| crystal | symmetry | system | functional | remark | result | observed |
|---|---|---|---|---|---|---|
| tetragonal SrTiO3 | I4/mcm | - | SevenNet-l3i5 (machine-learned potential) | - | volume per atom 12.2 Å3/atom | volume 11.84 Å³/atom (diffraction) |
| Ga4Se3S | - | isolated sheet | SCAN | doubtful | CBM depth below vacuum 3.72 eV | - |
| Pb4Al2TaNbO12 | I4/mmm, tetragonal | - | SevenNet-l3i5 (machine-learned potential) | - | volume per atom 12.6 Å3/atom | - |
| NiAg | - | (110) film, about 8 Å thick, with Li for the outermost Ag | vdW-DF2 | - | computed electronic band gap 0.00 eV | - |